Computed values

ordered Rb0.75K0.25Cl (Pm-3m, cubic) by PET-OMAD-S (machine-learned potential) => energy of formation -1.97 eV/atom
A15 IrV3 by LAK (remark: doubtful: it includes the strain energy of another functional's geometry) => energy of formation -0.61 eV/atom
TaW2C3 (P-6m2, hexagonal) by DFT (PBE) => energy of formation -0.22 eV/atom
AgMo (P4/nmm) by PET-OMat-S (machine-learned potential) => energy of formation 0.41 eV/atom
BiRbS2 (R-3m, rhombohedral) by optB88-vdW => energy of formation -0.99 eV/atom
CuPt (P-6m2, hexagonal) by DFT (PBEsol) => energy of formation -0.13 eV/atom
C15 ZrMo2 (Fd-3m) by DFT (PBEsol) => energy of formation -0.13 eV/atom; vs measured: formation enthalpy -17.4 kJ/mol (powder, high-temperature direct synthesis calorimetry)
HfAu2Zn (Fm-3m) by DFT-LDA => energy of formation -0.51 eV/atom
half-Heusler NiTiSb by r2SCAN meta-GGA => energy of formation -0.56 eV/atom
YLiGe (P63mc) by DFT (PBE) => energy of formation -0.72 eV/atom
TlCuSe2 (I-42d, tetragonal) by DFT (PBEsol) => energy of formation -0.21 eV/atom; vs measured: formation enthalpy -97.22 kJ/mol, or -0.2519 eV/atom (298 K, EMF with liquid electrolyte)
CuBa2O2I (R-3m, rhombohedral) by DFT-LDA (remark: doubtful: it includes the strain energy of another functional's geometry) => energy of formation -2.17 eV/atom
InAg2Ge (P4/mmm, tetragonal) by r2SCAN meta-GGA => energy of formation 0.16 eV/atom
AgMo3 (Pm-3n, cubic) by DFT (PBEsol) => energy of formation 0.37 eV/atom
CuAu-ordered In0.5Ga0.5P (P-4m2, tetragonal) by DFT (PBEsol) => energy of formation -0.28 eV/atom
ordered In0.25Al0.75P (I-42m, tetragonal) by SCAN (remark: doubtful: it includes the strain energy of another functional's geometry) => energy of formation -0.66 eV/atom